Computed values

With PET-MAD-S 1.6 (machine-learned potential), we obtain for Al2TeSe4 (space group I4/m) a cell volume per atom of 27.0 Å³ per atom. Calculations on NaBiSeTe (space group No. 160) with LDA yield a cell volume per atom of 27.9 Å³ per atom. Measurements on unstrained CdTe (F-43m) find a volume of 34.01 Å³/atom (diffraction). With MS2, we obtain for sphalerite-type CdTe (uniaxial [110] strain of +1.6%) a cell volume per atom of 34.7 Å³ per atom. Calculations on PbGe3 (space group R3m) with LDA yield a cell volume per atom of 25.5 Å³ per atom.